DFT results

Task: estimate the r2SCAN+rVV10 result for 1T-NbTe₂ [P-3m1] (no spin).
Answer: average volume per atom 27.1 Å3/atom
When NbTe2 (C2/m) is measured, the volume is 26.20 Å³/atom (diffraction).